Calculated properties

HSE run on Ba3O9TiZr2 (P4/mmm, No. 123), ε_[110] = +0.5%, uniaxial finished: calculated smallest direct gap = 3.433 eV
HSE run on CuILuN (P3m1, No. 156) finished: calculated smallest direct gap = 2.614 eV
GGA-PBEsol run on defect chalcopyrite mercury gallium telluride finished: calculated smallest direct gap = 0.711 eV
HSE run on stishovite (silicon dioxide) (P42/mnm, No. 136) finished: calculated smallest direct gap = 7.690 eV [experiment: optical gap = 8.75 eV (single crystal, 290 K, optical absorption threshold)]